1. enargite (Cu3AsS4), Fe_Cu (site 1 of 2), 1 of 12 replaced: DFT-r2SCAN substitution energy E_sub 0.15 eV
2. TeSe5 (C2), (100) slab, 10.5 Å thick layer: rev-vdW-DF2 (remark: doubtful: it includes the strain energy of another functional's geometry) surface energy per unit area 0.48 J/m²
3. V5Ni (Cmmm), (010) slab, 12.0 Å thick layer: v2-sregTM work function Φ 4.82 eV
4. Mg4ZnSn3 (P4/mmm): DFT-PBEsol V/N 21.8 Å^3/atom
5. CaRu2S6 (P-31m): SevenNet-0 (machine-learned potential) VRH shear modulus G 28.39 GPa, polycrystalline Young's modulus (Hill) 76.53 GPa, second-order elastic constant C11 119.8 GPa, second-order elastic constant C12 72.81 GPa, second-order elastic constant C13 55.21 GPa, second-order elastic constant C33 149.1 GPa
6. rock-salt ScAs (Fm-3m), (001) surface, 10.8 Å film: r²SCAN+SOC work function Φ 4.29 eV
7. TaPt9Cu2 (P4/mmm), neutral Ta_Cu, 24-atom supercell, referenced to the pure elements: MACE-MPA-0 (machine-learned potential) formation energy -2.57 eV
8. Ti5TaCo6, (010) film, about 12 Å thick ({110} on the underlying cubic axes), with Pt for the outermost Co: DFT-PBEsol (remark: doubtful) work function Φ 4.29 eV
9. Au3Ag (I4/mmm), (100) surface, 6.1 Å film: HISS (remark: doubtful) work function Φ 4.76 eV
10. BaSnCuSe3, thin (001)-oriented layer, around 9 Å in thickness, indices relative to the ordered structure's axes, outermost Se exchanged for Te: DFT-r2SCAN work function Φ 4.91 eV
11. La2Rh2Zn (C2/c), (001) surface, 7.7 Å film: optB88-vdW (remark: doubtful: it includes the strain energy of another functional's geometry) surface energy per unit area 1.56 J/m²
12. Ga6NAs4Sb (Cm): vdW-DF3-opt2 average DOS within approximately ±0.4 eV of the Fermi level 0.111 states/eV per atom
13. zircon gadolinium vanadate: DFT-PBEsol unit-cell parameter a 7.187 Å, unit cell dimension c 6.293 Å, calculated density 5.562 g/cm3, nearest-neighbor distance averaged over all atoms 1.811 Å, smallest interatomic separation 1.708 Å; vs observed: a = 7.223, c = 6.374 Å (293 K, diffraction), density 5.47 g/cm³ (single crystal)
14. Ir3Ge (I4/mcm), (101) slab, 8.8 Å thick layer: DFT-HSE06 average DOS within approximately ±0.2 eV of the Fermi level 0.445 states/eV per atom
15. MgSc2N (P63/mmc), (10-10) slab, 5.5 Å thick layer: DFT-PBEsol (remark: doubtful) average DOS within approximately ±0.2 eV of the Fermi level 1.054 states/eV per atom
16. Hf6ZrC3N4 (C2/m): vdW-DF2 average DOS within approximately ±0.4 eV of the Fermi level 0.212 states/eV per atom
17. SrB2C2 (I4/mcm), (101) slab, 8.9 Å thick layer: HISS calculated bandgap 1.42 eV
18. Nb2Ru3In (P4/mmm), (110) slab, 9.0 Å thick layer: HISS work function Φ 4.67 eV
19. YScFe2CGe2 (Cm): DFT-PBEsol (remark: without LO-TO splitting) highest optical phonon frequency at Γ 923 cm-1
20. Ca2Ir3PtSi4 (C222), Mn_Ir (4-fold site), 1 of 9 replaced: DFT-r2SCAN substitution energy E_sub 1.22 eV
21. AuCu2Zn (I4/mmm), Pd_Au, 1 of 8 replaced: DFT-HSE06 substitution energy E_sub -0.60 eV
22. Sc4PdZnGa2, (11-20) film, about 9 Å thick ({110} on the underlying cubic axes): vdW-DF3-opt1 work function Φ 3.84 eV
23. Ca2ZrO4 (Pbam): r²SCAN+D3(BJ)-ATM calculated lowest direct bandgap 4.377 eV
24. TaSnS2Se2 (P-3m1), neutral Sn_Ta, 24-atom supercell: r²SCAN+D3(BJ) avg. 1NN radial relaxation around the defect (+ outward, − inward) 0.072 Å, maximum host-atom displacement Δr_max 0.091 Å
25. TiRhPdCu (Pmmm), Zr_Ti, 1 of 8 replaced: MACE-MPA-0 (machine-learned potential) substitution energy E_sub -0.16 eV
26. TiNbMoZn (P4mm): DFT-PBEsol average DOS within approximately ±0.2 eV of the Fermi level 0.836 states/eV per atom, mean magnitude of the group velocity on the Fermi surface 2.801 10⁵ m/s, VRH shear modulus G 55.66 GPa, polycrystalline Young's modulus (Hill) 150.2 GPa, second-order elastic constant C11 261.3 GPa, second-order elastic constant C12 143.8 GPa
27. Mo4ReS8Se2 (Cm), two-dimensional crystal, 1-layer slab: r²SCAN+D3(BJ) formation energy from the elements -0.79 eV atom⁻¹
28. MnFe8Pt3 (P2/m): DFT-PBEsol (remark: not the ground state) unit-cell parameter a 5.144 Å, b 3.780 Å, unit cell dimension c 8.122 Å
29. Zn3SSeTe (Imm2): DFT-PBEsol polycrystalline shear wave velocity 2.327 km/s, Debye temperature from elastic constants 272.2 K
30. W3B2 (P4/mbm), Ga_B, 1 of 12 replaced: PET-OMat-S (machine-learned potential) substitution energy E_sub 2.59 eV
31. SrPd2P4 (I4/mmm), (100) surface, 6.9 Å film: DFT-HSE06 (remark: doubtful) work function Φ 4.33 eV
32. LuBiO4 (P2/c), (001) slab, 5.4 Å thick layer: DFT-PBEsol nearest-neighbor distance averaged over all atoms 2.045 Å, slab thickness between the outermost nuclei 4.717 Å, smallest interatomic separation 2.007 Å